Calculated properties

| compound | symmetry | theory | remark | formation energy from the elements [eV/atom] | experimental value |
|---|---|---|---|---|---|
| chalcopyrite MgSiP$_2$ | I$\bar{4}$2d, no. 122 | rVV10 | - | -0.46 | - |
| NaV2O4 | C2/c | rVV10 | - | -2.39 | - |
| rock-salt EuSe | - | PBE0 | - | -2.26 | formation enthalpy = -450.4 kJ/mol (298 K) |
| α-Cd$_3$As$_2$ | I4$_1$/acd, no. 142 | revTPSS | - | -0.03 | formation enthalpy = -42 kJ/mol (solution calorimetry in KBr-bromine) |
| ZrS$_3$ | P2$_1$/m, no. 11 | rVV10 | - | -1.28 | formation enthalpy = -619.8 kJ/mol, or -1.606 eV/atom (powder, assessed value from Chemical Thermodynamics of Zirconium) |
| NH4Cl | P-43m | r²SCAN | - | -0.66 | NH4Cl (solid, Pm-3m): formation enthalpy = -0.5431 eV/atom (298 K) |
| Cs$_2$SO$_4$ | Pnma, no. 62 | vdW-DF-cx | - | -1.99 | formation enthalpy = -1419 kJ/mol (orthorhombic H1_6, 298 K) |
| gamma-InSe | R3m, no. 160 | PET-OMat (a learned potential that was trained on PBE), at its own relaxed structure and not DFT's | - | -0.53 | formation enthalpy = -118 kJ/mol (at 298 K) |
| Cs$_2$ZnGe$_3$S$_8$ | P2$_1$/c, no. 14 | r2SCAN0 | it relaxed far from the starting structure | -0.91 | - |
| chalcopyrite CuAlSe$_2$ | - | r2SCANh | - | -0.82 | - |
| Cr$_5$Ge$_3$ | I4/mcm, no. 140 | vdW-DF-cx | - | -0.03 | - |
| SbO$_2$ | Pna2$_1$, no. 33 | MACE-MPA-0 (a learned potential that was trained on PBE), at its own relaxed structure and not DFT's | - | -1.32 | formation enthalpy = -908 kJ/mol for Sb2O4 (orthorhombic) |
| Co3Sn2S2 | R-3m | BEEF-vdW | - | -0.29 | - |
| RbSc(SeO$_3$)$_2$ | P6$_3$mc, no. 186 | optB88-vdW | - | -1.91 | - |
| cubic Rb$_2$S | - | BEEF-vdW | - | -1.07 | formation enthalpy = -83.2 kcal/mol, or -1.2 eV/atom (298 K) |
| K$_3$SmGa$_3$B$_{12}$S$_{12}$I | P6$_3$22, no. 182 | revPBE | - | -0.80 | - |
| Zn2P2S6 | C2/m | LAK | - | -0.54 | - |
| lacunar spinel GaV$_4$S$_8$ | F$\bar{4}$3m, no. 216 | optB88-vdW | - | -1.04 | - |
| LaNi | Cmcm, no. 63 | optB86b-vdW | - | -0.34 | formation enthalpy = -49.6 kJ/mol (CrB type) |
| α-SnSe | Pnma, no. 62 | HSE06, corrected for spin-orbit coupling | - | -0.43 | formation enthalpy = -83.27 kJ/mol (298 K, Knudsen effusion mass spectrometry) |
| RhPb | P6/mmm, no. 191 | HSE06 | - | -0.27 | formation enthalpy = -33 kJ/mol, or -0.171 eV/atom (high-temperature direct synthesis calorimetry) |
| monoclinic GeP | - | HSE06+D3 | - | -0.02 | formation enthalpy = -21 kJ/mol, or -0.11 eV/atom (298.15 K) |
| witherite (BaCO$_3$) | - | r2SCAN+D4 | - | -2.48 | formation enthalpy = -1216.3 kJ/mol (witherite, 298 K) |
| MnPd | Pm$\bar{3}$m, no. 221 | LDA | - | -0.06 | - |